InAu2 in P63/mmc by SevenNet-l3i5 (machine-learned potential) (remark: without LO-TO splitting) -> maximum zone-center phonon frequency (no LO-TO splitting) 135 1/cm
HfZrTi2O8 in C2/m, +1% biaxial strain in the (100) plane by LAK -> calculated Eg 2.6 eV
MnLi2N2 in P-3m1, +0.75% [1-100] uniaxial strain by r2SCAN (remark: without LO-TO splitting) -> maximum zone-center phonon frequency (no LO-TO splitting) 684 1/cm
V2Ni in Fm-3m by SevenNet-0 (machine-learned potential) -> single-crystal elastic constant C11 198.3 GPa, single-crystal elastic constant C12 156.7 GPa, single-crystal elastic constant C44 -10.83 GPa
Zn2CdSSe2 in Cm by Stillinger-Weber (force field) -> average volume per atom 23 Å³ per atom
BeZnSeTe in P3m1 by PBE -> Debye temperature ΘD from the average sound velocity 294.8 K
PbGeNAs in P3m1 by PBE -> mass density 7.729 g cm⁻³, average nearest-neighbor distance ⟨dNN⟩ 2.283 Å, a 3.185 Å, c-axis lattice parameter 9.020 Å, avg. NN distance at the Ge site (3 neighbors) 1.982 Å
SiGe in C2/c, at p = 0.5 GPa by r2SCAN (remark: doubtful) -> me* 0.26 m0
δ-SnAu in P63/mmc by MACE-MPA-0 (machine-learned potential) -> average volume per atom 24 Å³ per atom; vs measured: volume = 22.35 Å³/atom (diffraction)
GaS (gallium(II) sulfide), atomically thin sheet, in-plane uniaxial ε = +1.5%, ⊥ shortest lattice translation by PBE -> total energy per atom referenced to zero strain 1.379 meV atom⁻¹, uniaxial membrane stress (negative in compression) 1.128 N/m
wurtzite cadmium selenide in P63mc, +2% [0001] uniaxial strain by Stillinger-Weber (force field) -> total energy per atom referenced to zero strain 3.004 meV atom⁻¹, uniaxial tensile stress (negative in compression) 1.742 GPa
TiNiSn (titanium nickel tin) in Amm2 by LDA -> average volume per atom 16 Å³ per atom; vs measured: TiNiSn (F-43m): volume = 17.44 Å³/atom (diffraction)